DFT results

[DFT (PBEsol)] Nb2Fe2O7 (C2/m): atomic volume = 13.1 Å3/atom
[DFT (PBEsol)] AgMgKSe2 (P2/c): atomic volume = 26.7 Å3/atom
[DFT (r2SCAN)] TiYO3 (R3c): atomic volume = 11.9 Å3/atom [lab value: TiYO3 (Pnma): volume 11.47 Å³/atom (127 K, diffraction)]
[DFT (PBEsol)] CuAg2La4Mg (C2/m): atomic volume = 26.2 Å3/atom
[HSEsol] Ta4N3 (Fmmm): atomic volume = 11.5 Å3/atom
[PET-OMat-S (machine-learned potential)] Ge5Se3S3 (Cm): atomic volume = 22.6 Å3/atom
[WC] Zn2CuBa (R-3m): atomic volume = 22.6 Å3/atom
[PET-OMat-S (machine-learned potential)] Mn5Nb4Ta (P4/mmm): atomic volume = 14.5 Å3/atom
[SevenNet-l3i5 (machine-learned potential)] AlZnNi4Zr2 (P-3m1): atomic volume = 14.8 Å3/atom
[SevenNet-0 (machine-learned potential)] CeCo2Ge2 (I4/mmm): atomic volume = 16.5 Å3/atom
[DFT (PBEsol)] In3Pd2Ca2 (C2/m): atomic volume = 22.3 Å3/atom
[EAM (force field)] AgAu5Pd6 (P2/m): atomic volume = 15.8 Å3/atom